Calculated properties

At the SevenNet-0 (machine-learned potential) level, Mn₂FeCoN₄ in I4̄, tetragonal shows a C44 of 23.27 GPa, a Hill-averaged Poisson ratio of 0.452, a longitudinal acoustic velocity (polycrystalline average) of 6.776 km s⁻¹, an isotropic aggregate VS of 2.003 km s⁻¹ and a Debye temperature derived from elastic moduli of 318.6 K.
According to DFT-PBEsol, SrRh₂SiGe in I4mm, tetragonal has a lowest optical phonon frequency at Γ (imaginary shown as negative) of 132.7 cm⁻¹.
According to GFN1-xTB (tight binding), Ge₄SiC₃ in Pmm2, orthorhombic (at 4 GPa) has an atomic volume of 18.0 A^3/atom.
At the HSE06+BSE level, CaMnZnF₆ in P312, trigonal shows an exciton binding energy (lowest direct state) of 1.729 eV and a real part of the complex refractive index at 589 nm with excitonic effects of 1.474.
At the rev-vdW-DF2 level, TiMn₂S₆ in C2/m, monoclinic (at 4 GPa) shows a calculated band gap of 0.00 eV.
According to HSE06+D3, C₁₄H₁₂O₈S₄ in P1̄, triclinic (-1% biaxial strain in the (001) plane) has a maximum first-shell C–neighbour separation r_max of 1.482 Å.
At the DFT-PBEsol level, Rh₂CoIn in I4/mmm, tetragonal shows a density of states within about 0.2 eV of the Fermi energy of 1.414 states/eV per atom, a mean magnitude of the group velocity on the Fermi surface of 2.243 10⁵ m/s, a spin polarization near the Fermi level of -57.18 %, a Hill-averaged shear modulus GH of 51.55 GPa, an isotropic Young's modulus in the Voigt–Reuss–Hill (VRH) scheme of 142.3 GPa and a C11 of 228.9 GPa.
According to HSE03, cesium cobalt trichloride in P6₃/mmc, hexagonal (+1.5% biaxial strain in the (0001) plane) has a largest atomic spin magnetic moment of 2.666 μB. As measured, CsCoCl3 (P63/mmc) has an ordered moment of 3.11 μB (for Co, extrapolated to 0 K, by neutron diffraction, on a single crystal).
At the r2SCAN+rVV10 level, MnPtS₄ in C2/m, monoclinic shows an incompressibility of 41 GPa.
At the DFT-PBEsol level, V₅Co₇ in C2/m, monoclinic shows a density of states within about 0.4 eV of the Fermi energy of 1.264 states/eV per atom.
According to MACE-MPA-0 (machine-learned potential), Mn5Co6Si in Immm has a formation energy per atom of -0.18 eV per atom.
At the r2SCAN+rVV10 level, NbZrSTe₃ in P3m1, trigonal shows a volumetric mass density of 6.202 g/cm^3, an average nearest-neighbour interatomic distance of 2.748 Å, a lattice parameter a of 3.741 Å, a c-axis lattice parameter of 13.23 Å and an average of the 6 shortest interatomic distances from the Zr site of 2.868 Å.